* monoclinic Y3Ag4InS8 (space group C2/m): HSE06 calculated band gap 2.0 eV
* tetragonal Zr2Si2SeS (space group P4mm): HSE06 calculated band gap 0.0 eV
* tetragonal MgZnGeSe4 (space group I-4), at the lattice parameters of ZnCdGeSe4: r2SCAN lowest optical phonon at the zone centre (negative if imaginary) 69.58 cm⁻¹, mean electronic relative permittivity 5.644, long-wavelength refractive index (mean over directions) 2.376, birefringence (extraordinary less ordinary index) 0.069
* Ba3CaFe2Se9 (space group P3m1): HSE06 (remark: not the ground state) calculated band gap 0.0 eV
* orthorhombic Ag3PS4 (space group Pmn21): HSE06 (remark: without LO-TO splitting) highest zone-center phonon 550 cm⁻¹
* In7Sn2 (space group P-31m): HSE12s (remark: doubtful) density of states within about 0.2 eV of the Fermi level 0.418 states/eV per atom
* tetragonal Rh6CuNiAl4 (space group I4/mmm), (100)-plane biaxial strain: -2.25%, cell clamped out of plane: PET-OMat-S (machine-learned potential) lowest optical phonon at the zone centre (negative if imaginary) 74.37 cm⁻¹
* NaRhO2 (space group R3m): PBEsol calculated smallest direct gap 1.232 eV; vs measured: NaRhO2 (R-3m): band gap = 1.8 eV (298 K, UV-vis diffuse reflectance)